Simulation summary

## tetragonal KAgZn2F6 [P4/mmm, #123]
HSE06 results
cell volume per atom: 13.4 Å3/atom

## cubic Ca3CdO [Pm-3m, #221]
r²SCAN results
average DOS within approximately ±0.2 eV of the Fermi level: 0.521 states/eV per atom

## rhombohedral TmCsTe2 [R-3m, #166], constrained to the TmTlTe2 lattice
PBEsol results
remark: doubtful
average DOS within approximately ±0.2 eV of the Fermi level: 2.351 states/eV per atom

## tetragonal ZrTiPt10P2 [I4/mmm, #139], constrained to the TiAlPt10P2 lattice
optPBE-vdW results
average DOS within approximately ±0.4 eV of the Fermi level: 0.512 states/eV per atom

## monoclinic MgZnSSe [Pm, #6], (001) biaxial strain, ε = -1.6%
PBEsol results
wavenumber of the lowest-lying optical phonon at the Brillouin zone centre (negative if imaginary): 52.89 1/cm
average ε_∞: 5.501
static refractive index n(0) averaged over directions: 2.345

## Zr3TiSe4 [Fdd2], -2.4% biaxial strain in the (100) plane
PET-OMAD-S (machine-learned potential) results
cell volume per atom: 18.2 Å3/atom

## monoclinic Ni3Sb4 [C2/m, #12], under 7.5 GPa
PBEsol results
calculated band gap: 0.00 eV

## monoclinic ordered Mg0.5Zn0.5O [Cm, #8]
rigid-ion Morse (force field) results
cell volume per atom: 11.8 Å3/atom

## monoclinic FeCoPd4Ni10 [C2/m, #12], uniaxially strained by -1% along [010]
HSE06 results
calculated band gap: 0.00 eV

## trigonal Ca3Zn2Ga [P-3m1, #164]
MACE-MPA-0 (machine-learned potential) results
elastic constant C44: 21.47 GPa
Voigt-Reuss-Hill Poisson ratio ν_VRH: 0.193
polycrystalline longitudinal sound velocity: 4.182 km s⁻¹
S-wave velocity of the polycrystalline material: 2.580 km s⁻¹
Θ_D (elastic): 290.1 K

## hexagonal RbAlAsH [P63mc, #186]
r²SCAN results
electron effective mass: 0.41 m_0

## BaAl2O4 [P6322], +2.4% biaxial strain in the (0001) plane
HSE06 results
cell volume per atom: 15.5 Å3/atom
experiment: unstrained BaAl2O4 (P6322): volume 14.88 Å³/atom (diffraction)

## monoclinic Ag3POSe3 [Cm, #8]
optB88-vdW results
average DOS within approximately ±0.2 eV of the Fermi level: 0.021 states/eV per atom

## cubic Cs2CoF6 [Fm-3m, #225]
PBEsol results
calculated band gap: 0.00 eV

## tetragonal Re3Pt12Cu [P4/mmm, #123]
PBEsol results
average DOS within approximately ±0.4 eV of the Fermi level: 1.139 states/eV per atom
Hill-averaged shear modulus G_H: 110.7 GPa
E_VRH: 295.6 GPa
elastic constant C11: 409.9 GPa
elastic constant C12: 246.4 GPa
elastic constant C13: 244.7 GPa

## cubic Ba2CdOsO6 [Fm-3m, #225]
PBEsol results
elastic constant C44: 46.94 GPa
maximum local spin moment: 0.948 μ_B
Voigt-Reuss-Hill Poisson ratio ν_VRH: 0.325
polycrystalline longitudinal sound velocity: 5.098 km s⁻¹
S-wave velocity of the polycrystalline material: 2.597 km s⁻¹
Θ_D (elastic): 357.8 K

## rhombohedral LiPrS2 [R-3m, #166]
MACE-MPA-0 (machine-learned potential) results
elastic constant C44: 14.52 GPa
Voigt-Reuss-Hill Poisson ratio ν_VRH: 0.290
polycrystalline longitudinal sound velocity: 4.242 km s⁻¹
S-wave velocity of the polycrystalline material: 2.307 km s⁻¹
Θ_D (elastic): 271.1 K

## orthorhombic CdTe [Pnma, #62]
B3PW91 results
calculated lowest direct band-gap energy E_dir: 2.001 eV
experiment: CdTe (sphalerite, F-43m): band gap 1.5 eV (at Γ)

## hexagonal CaAuSb [P63mc, #186], (10-10)-plane biaxial strain: +2.4%, cell clamped out of plane
HSE06 results
average DOS within approximately ±0.2 eV of the Fermi level: 0.021 states/eV per atom

## trigonal TaSn2Pt2Se10 [P-3m1, #164], uniaxially strained by +1.6% along [1-100]
r2SCAN+D3(BJ) results
cell parameter a: 3.759 Å
length of lattice vector c: 29.15 Å
mass density: 7.512 g cm⁻³
mean nearest-neighbour (NN) spacing: 2.605 Å
shortest bond length from Sn to its first coordination sphere: 2.683 Å
maximum distance from Sn to its first-shell neighbors: 2.702 Å

## SO2 [Aea2], at 0.5 GPa
GW (G0W0@r2SCAN) results
calculated lowest direct band-gap energy E_dir: 7.412 eV

## rhombohedral DyOF
r2SCAN-L results
net spin moment: 1.67 μB per atom

## monoclinic B8AsP3Sb4 [C2, #5]
PBEsol results
hole effective mass m_h* harmonically averaged over directions: 0.269 m_0

## hexagonal InGeP [P63mc, #186]
HSE06 results
average DOS within approximately ±0.2 eV of the Fermi level: 0.350 states/eV per atom